rubidium chloride (RbCl) [Fm-3m] (cell parameters taken from CsCl) was studied in DFT (PBEsol) (remark: without LO-TO splitting), where its top optical phonon equals 68 cm-1. When unstrained RbCl (NaCl structure, Fm-3m) is measured, the zone-centre TO phonon is 124 cm⁻¹ (80 K, inelastic neutron scattering).

Within DFT-LDA, InGa2P3 [Cmc2_1] (uniaxial strain ∥ [100]: +2%) is found to have a calculated smallest direct gap of 0.842 eV.

Within rev-vdW-DF2, ScGe2SbTe5 [P3m1] is found to have a mean electron mass of 0.26 m_e.

potassium orthotungstate (K2WO4) [C2/m] ((001) biaxial strain, ε = -0.8%) was studied in PBE0@PBE, where its calculated band gap equals 7.0 eV.

Within DFT (PBEsol), Hf2V3N5 [R-3m] ((0001) biaxial strain, ε = -0.8%) is found to have a lattice constant a of 3.001 Å, a lattice constant c of 36.66 Å, a density of 10.10 g/cm³, a mean distance to the nearest neighbour of 2.108 Å, a shortest distance from N to its first shell of neighbours of 2.064 Å and a longest distance from N to its first shell of neighbours of 2.203 Å.

Within vdW-DF-cx, CoAgBi4 [P21/c] is found to have a density of states within about 0.4 eV of the Fermi level of 0.660 states/eV per atom.

LaLuAl2O6 [Pm] was studied in HSE06@PBE, where its calculated smallest direct gap equals 4.052 eV.

GaAlNSb [R3m] was studied in PBE+D3(BJ) (remark: doubtful: the k-mesh, or the interpolation on it, may be too coarse), where its density of states within about 0.2 eV of the Fermi level equals 0.227 states/eV per atom and its mean Fermi velocity equals 9.673 10⁵ m/s.

Within DFT (PBE), Zr2TiVSi4 [Pmmm] is found to have a calculated band gap of 0.0 eV.

Within SevenNet-l3i5 (machine-learned potential), Ir3Si [Pm-3m] (cell parameters taken from Ni3Si) (remark: without LO-TO splitting) is found to have a top optical phonon of 355 cm-1.

WGeSi [I4mm] was studied in PET-MAD-S 1.6 (machine-learned potential), where its volume equals 14 Å³/atom.

C2/c iron(II) metasilicate clinopyroxene (opposite spins on successive (001) layers) was studied in LDA+U, where its net moment equals 0.0 μB/atom.

Within HSE06 hybrid DFT, a nanosheet of InSbSeTe2 is found to have a calculated smallest direct gap of 1.395 eV.

NbReCo2P2 [Pmn21] was studied in PET-OMat-S (machine-learned potential), where its lowest optical phonon at the zone centre (negative if imaginary) equals 102.2 cm⁻¹.

Within PET-OMat-S (machine-learned potential), CsBa2PCl2 [P-6m2] (remark: without LO-TO splitting) is found to have a top optical phonon of 248 cm-1.

Within DFT (PBE), Pb2SnHfO6 [P4/mmm] is found to have an energy of formation of -1.9 eV/atom.

MnNi2In [Fm-3m] was studied in DFT (PBE), where its density of states within about 0.2 eV of the Fermi level equals 0.691 states/eV per atom, its mean Fermi velocity equals 4.657 10⁵ m/s, its spin polarisation near the Fermi level equals -34.56 % and its largest spin moment on one atom equals 3.577 μB. When it is measured, the ordered moment is 3.7 μB (for Mn, 15 K, XMCD).

Within PBE0@PBE, a nanosheet of Mo2Se3Te (remark: doubtful) is found to have an ionization energy of 5.9 eV.

Within r2SCAN meta-GGA, Sc3GaAl2N6 [Cm] (cell parameters taken from Sc3InAl2N6) is found to have a calculated smallest direct gap of 3.061 eV.

Co [Fm-3m] was studied in DFT-LDA, where its mean Fermi velocity equals 3.820 10⁵ m/s and its largest spin moment on one atom equals 1.595 μB. In experiments on Co (cubic close-packed (fcc), nanocrystalline, Fm-3m), the ordered moment is 1.8 μB (film, 21.6 nm, for Co, 300 K, SQUID magnetometry).

Within DFT-LDA, a sheet of Pt2STe (-0.5% uniaxial strain along a shortest lattice vector) (remark: doubtful) is found to have a work function of 4.8 eV.

PdPt2Ni9 [Cmmm] was studied in PET-OMat-S (machine-learned potential) (remark: without LO-TO splitting), where its top optical phonon equals 260 cm-1.

Ti2SiGe [Pmmm] ((001) biaxial strain, ε = +3%) was studied in PET-OMat-S (machine-learned potential), where its energy relative to the unstrained cell equals 16.87 meV/atom and its mean in-plane stress, positive in tension equals 4.508 GPa.

Ta2Ag [P-3m1] was studied in BLYP, where its energy of formation equals 0.4 eV/atom.

Within DFT (PBE), NbVO4 [I4_1md] is found to have a calculated band gap of 0.0 eV.

ScGaAl2N4 [Cm] was studied in DFT-LDA, where its volume equals 11 Å³/atom.

Within GLLB-SC, gray selenium (Se) (uniaxial strain ∥ [11-20]: +0.8%) is found to have a calculated band gap of 0.9 eV. Experimentally, unstrained Se (hexagonal, P3121) has a band gap of 1.77 eV.

δ-AuSn [P6_3/mmc] (uniaxial strain ∥ [1-100]: +2%) was studied in MS2, where its density of states within about 0.2 eV of the Fermi level equals 0.329 states/eV per atom and its mean Fermi velocity equals 11.26 10⁵ m/s.

Ni2AgIn [P-6m2] ((0001) biaxial strain, ε = -1.5%) was studied in DFT (PBEsol), where its strain normal to the (0001) plane equals 1.291 %.

Within PBE+D3(BJ), diarsenic triselenide (As2Se3) [R-3m] is found to have a lowest optical phonon at the zone centre (negative if imaginary) of 67.60 cm⁻¹.

hexagonal LiO [P63/mmc] (+1.6% uniaxial strain along [11-20]) was studied in HSE06@PBE, where its calculated band gap equals 4.2 eV. In the lab, unstrained LiO (P63/mmc) shows an optical gap of 3.0 eV (powder, 295 K, UV/Vis diffuse reflectance).

wurtzite ZnSe [P63mc] was studied in Stillinger-Weber (force field), where its volume equals 23 Å³/atom. In experiments on it, the volume is 22.39 Å³/atom (diffraction).